First-principles data

formula, symmetry, case, method, computed max. energy gap near EF [eV], computed electronic gap between occupied and empty levels [eV], observed
Li4SSe, R-3m, "N substituting for S, 1 in 4", r2SCAN, 2.458, 0.224, -
Y₂Sc₃N₅, C2/m, "Ti-on-Sc substitution (Ti_{Sc}) (site 1 of 2), site fraction 1/9", r2SCAN+rVV10, 0.342, 0.000, -
GaAlSb₂, R3m, "Ti-on-Al substitution (Ti_{Al}), site fraction 1/7", r2SCAN, 0.381, 0.000, -
α-Si3N4, P31c, "O substituting for N (site 4 of 4), 1 in 16", PBE, 4.417, 0.000, "undoped Si3N4 (P31c): optical gap 5.6 eV (powder, diffuse reflectance edge)"